{"formula": "KCdCl₃ (potassium cadmium trichloride)", "sg": "Pm3̄m", "xc": "vdW-DF-C09", "remark": "without LO-TO splitting", "top zone-centre optical mode [cm⁻¹]": 271}
{"formula": "CaZrMoO₆", "sg": "P312", "xc": "PBEsol", "formation energy from the elements [eV atom⁻¹]": -2.8}
{"formula": "Cu2PBr", "sg": "P-6m2", "xc": "MACE-MPA-0 (machine-learned potential)", "remark": "doubtful: it includes the strain energy of another functional's geometry", "formation energy from the elements [eV atom⁻¹]": 0.1}
{"formula": "NaHP2O6", "sg": "R32", "xc": "PBEsol", "hole eff. mass (directional harmonic avg.) [m₀]": 2.190}
{"formula": "PbZrO₃ (lead zirconate)", "sg": "P4mm", "xc": "PBE", "formation energy from the elements [eV atom⁻¹]": -2.5}
{"formula": "delafossite AgTaN₂", "case": "+1% (0001) biaxial strain", "xc": "MACE-MPA-0 (machine-learned potential)", "volume [Å^3/atom]": 14}
{"formula": "Pt₆GeSi₂", "sg": "P6̄", "xc": "PET-OMAD-S (machine-learned potential)", "remark": "without LO-TO splitting", "top zone-centre optical mode [cm⁻¹]": 366}
{"formula": "YbZnS₂", "sg": "R3̄m", "xc": "PBE", "electron effective mass m* [m₀]": 0.32}
{"formula": "HfTaNb₄N₆", "sg": "Pm", "xc": "r²SCAN", "lattice parameter along the a axis [Å]": 2.994, "b lattice parameter [Å]": 5.563, "unit cell dimension c [Å]": 7.918, "crystallographic density Dx [g/cm3]": 10.45, "avg. NN distance rNN [Å]": 2.197, "lattice angle β of the conventional cell [deg]": 100.9}
{"formula": "Cu₂ZnZrS₄", "sg": "I4̄2m", "case": "under uniaxial strain of -1.5% in the [001] direction", "xc": "PBEsol", "volume [Å^3/atom]": 19}
{"formula": "AlB₃N₄", "sg": "P4̄3m", "case": "under uniaxial strain of +3% in the [111] direction", "xc": "PBEsol+D3(BJ)", "theoretical band gap [eV]": 3.3}
{"formula": "InB₃Sb₄", "sg": "R3m", "xc": "PBE", "electronic DOS in a window of about ±0.2 eV centered on the Fermi energy [states/eV per atom]": 0.316}
{"formula": "In₆As₅Sb", "sg": "P3m1", "case": "-4.5% (112̄0) biaxial strain, out-of-plane dimension fixed", "xc": "PBEsol", "strain energy [meV atom⁻¹]": 50.93, "⟨σ∥⟩ (tension positive) [GPa]": -6.810}
{"formula": "InGa₂Al₂Sb₅", "sg": "Imm2", "case": "-2% (100) biaxial strain", "xc": "PBEsol", "lattice parameter along the a axis [Å]": 4.459, "b lattice parameter [Å]": 4.313, "unit cell dimension c [Å]": 30.41, "crystallographic density Dx [g/cm3]": 5.206, "avg. NN distance rNN [Å]": 2.648, "minimum first-shell distance around Sb [Å]": 2.631}
{"formula": "TiSn3S5Se3", "sg": "P3m1", "xc": "PET-OMAD-S+D3(BJ) (machine-learned potential)", "elastic modulus C44 [GPa]": 15.36, "Hill-averaged Poisson ratio": 0.258}
{"formula": "ZnGeO₃ (zinc metagermanate)", "sg": "C2/c", "xc": "PBE", "theoretical band gap [eV]": 2.2}
{"formula": "cubic lanthanum aluminate", "case": "under uniaxial strain of -2% in the [110] direction", "measured": "unstrained LaAlO3 (pseudocubic perovskite, R-3c): density = 6.51 g/cm³ (single crystal, 298 K)", "xc": "PBE", "crystallographic density Dx [g/cm3]": 6.481, "avg. NN distance rNN [Å]": 2.046, "minimum first-shell distance around La [Å]": 2.642, "distance from lanthanum to the furthest atom in its first coordination sphere [Å]": 2.701, "average transverse strain [%]": 0.452}
{"formula": "YSc₂Al₂N₅", "sg": "R3m", "xc": "PBEsol", "remark": "doubtful: the gap is so narrow that the bands may be inverted", "electron effective mass m* [m₀]": 0.30}
{"formula": "ordered InSb₀.₅As₀.₅", "sg": "P4̄m2", "xc": "revPBE+D3(BJ)", "remark": "without LO-TO splitting", "top zone-centre optical mode [cm⁻¹]": 204}
{"formula": "Cd₂Hg₂SeTe₃", "sg": "Cm", "xc": "PBE", "lattice parameter along the a axis [Å]": 17.12, "b lattice parameter [Å]": 4.623, "unit cell dimension c [Å]": 7.998, "crystallographic density Dx [g/cm3]": 6.457, "avg. NN distance rNN [Å]": 2.791, "lattice angle β of the conventional cell [deg]": 117.9}
{"formula": "ordered GeS₀.₅Se₀.₅", "case": "sheet, both in-plane lattice constants changed by +1.2%", "xc": "HSE06@PBE", "electron affinity χ [eV]": 3.2}
{"formula": "BeCu3O4", "sg": "P3m1", "xc": "LDA", "electronic DOS in a window of about ±0.2 eV centered on the Fermi energy [states/eV per atom]": 0.781, "maximum site-projected spin moment [Bohr magnetons]": 0.005}
{"formula": "SrNbSbS₆", "sg": "P312", "xc": "optB86b-vdW", "volume [Å^3/atom]": 25}
{"formula": "W5S6Se4", "sg": "Cm", "case": "-0.8% biaxial strain in the (001) plane", "xc": "HSE06@PBE", "theoretical band gap [eV]": 1.4}
{"formula": "cubic perovskite strontium zirconate", "case": "P = 5 GPa", "xc": "PBE0@PBE", "theoretical smallest valence-to-conduction band gap at the same k-point [eV]": 6.287}
{"formula": "WSeTe", "case": "sheet, both in-plane lattice constants changed by +1.5%", "xc": "PBE", "lowest optical-branch frequency at the BZ center (negative for an imaginary mode) [cm⁻¹]": 135.1}
{"formula": "CdSnO₂", "sg": "P4mm", "xc": "PBE0@PBE", "theoretical smallest valence-to-conduction band gap at the same k-point [eV]": 1.976}
{"formula": "L10 MnNi", "sg": "P4/mmm", "case": "at 9 GPa", "xc": "r²SCAN", "net magnetic moment μ [μ_B/atom]": 0.0}
{"formula": "ordered CdS₀.₅Se₀.₅", "sg": "P3m1", "xc": "HSE06@PBE", "theoretical smallest valence-to-conduction band gap at the same k-point [eV]": 1.390}
{"formula": "Hg6SSe3Te2", "sg": "P3m1", "xc": "Stillinger-Weber (force field)", "remark": "without LO-TO splitting", "top zone-centre optical mode [cm⁻¹]": 326}
{"formula": "SnGe₂Si₃N₈", "sg": "C2/m", "case": "under uniaxial strain of +1.2% in the [100] direction", "xc": "PBEsol", "lattice parameter along the a axis [Å]": 10.07, "b lattice parameter [Å]": 5.712, "unit cell dimension c [Å]": 5.785, "crystallographic density Dx [g/cm3]": 5.623, "avg. NN distance rNN [Å]": 1.861, "minimum first-shell distance around Si [Å]": 1.784}
{"formula": "ZnSnO₃ (zinc metastannate)", "sg": "R32", "measured": "ZnSnO3 (R-3): band gap = 3.7 eV (powder, optical absorption)", "xc": "RPBE", "theoretical smallest valence-to-conduction band gap at the same k-point [eV]": 1.505}